First-principles data

formula	space group	case	functional	result	experiment
Y2RuCo3	No. 166	-	r²SCAN	density of electronic states g(E) within roughly 0.2 eV on either side of the Fermi level 0.614 states/eV per atom; spin polarization near the Fermi level -38.14 %; largest local magnetic moment (spin contribution) 1.660 μ_B	-
HfNbCGa	No. 186	lattice fixed to that of HfNbCSn	HSE06	density of electronic states g(E) within roughly 0.2 eV on either side of the Fermi level 0.250 states/eV per atom	-
BaZnGe	No. 194	under biaxial strain of +0.8% in the (0001) plane	PBEsol	density of electronic states g(E) within roughly 0.2 eV on either side of the Fermi level 0.264 states/eV per atom; strain energy per atom 0.973 meV per atom; avg. in-plane stress (+ = tension) 0.763 GPa	-
TaPt8	I4/mmm	-	PBEsol	density of electronic states g(E) within roughly 0.2 eV on either side of the Fermi level 0.855 states/eV per atom; shear modulus (VRH average) 99.50 GPa; VRH Young's modulus 267.6 GPa; stiffness matrix element C11 421.7 GPa; stiffness matrix element C12 194.6 GPa; stiffness matrix element C13 242.2 GPa	-
MoRhPt	No. 107	-	OFR2	density of electronic states g(E) within roughly 0.2 eV on either side of the Fermi level 0.787 states/eV per atom; mean magnitude of the group velocity on the Fermi surface 4.956 10⁵ m/s	-
ZrHfSe2Te2	P2/m	-	vdW-DF3-opt2	density of electronic states g(E) within roughly 0.2 eV on either side of the Fermi level 0.165 states/eV per atom	-
SrCaAu2Ga2	No. 164	uniaxial [1-100] strain of -0.75%	LAK	density of electronic states g(E) within roughly 0.2 eV on either side of the Fermi level 0.484 states/eV per atom	-
Rh2CuAl5	No. 6	-	SCAN	density of electronic states g(E) within roughly 0.2 eV on either side of the Fermi level 0.256 states/eV per atom	-
Zr4PtCu	No. 65	-	r2SCAN+rVV10	density of electronic states g(E) within roughly 0.2 eV on either side of the Fermi level 0.704 states/eV per atom	-
As4Te3	R-3m	-	LDA	density of electronic states g(E) within roughly 0.2 eV on either side of the Fermi level 0.094 states/eV per atom	-
VAu4	No. 139	under biaxial strain of -1.5% in the (001) plane	HSE06	density of electronic states g(E) within roughly 0.2 eV on either side of the Fermi level 0.443 states/eV per atom; strain energy per atom 2.726 meV per atom; avg. in-plane stress (+ = tension) -1.929 GPa	-
Zr2CSb	No. 166	-	HSE06	density of electronic states g(E) within roughly 0.2 eV on either side of the Fermi level 0.439 states/eV per atom; mean magnitude of the group velocity on the Fermi surface 6.021 10⁵ m/s	-
Cu2NiO2	P-3m1	-	PBEsol	density of electronic states g(E) within roughly 0.2 eV on either side of the Fermi level 0.474 states/eV per atom; spin polarization near the Fermi level 61.35 %; largest local magnetic moment (spin contribution) 0.716 μ_B	-
TiCuZnAl	F-43m	-	r2SCAN+SOC	density of electronic states g(E) within roughly 0.2 eV on either side of the Fermi level 0.463 states/eV per atom; mean magnitude of the group velocity on the Fermi surface 3.779 10⁵ m/s	-
tantalum diboride (TaB2)	No. 59	-	PBEsol	density of electronic states g(E) within roughly 0.2 eV on either side of the Fermi level 0.489 states/eV per atom; shear modulus (VRH average) 155.0 GPa; VRH Young's modulus 387.9 GPa; Drude ħω_p (rms average over x, y and z) 4.645 eV; (ρλ)_avg over directions 10.52 10⁻¹⁶ Ω m²; polycrystalline Poisson's ratio ν (Hill average) 0.251	TaB2 (P6/mmm): shear modulus 228 GPa (powder), Young's modulus 550 GPa
vanadium monoxide (VO)	No. 189	-	PBEsol	density of electronic states g(E) within roughly 0.2 eV on either side of the Fermi level 1.044 states/eV per atom; spin polarization near the Fermi level 21.51 %; largest local magnetic moment (spin contribution) 0.701 μ_B	-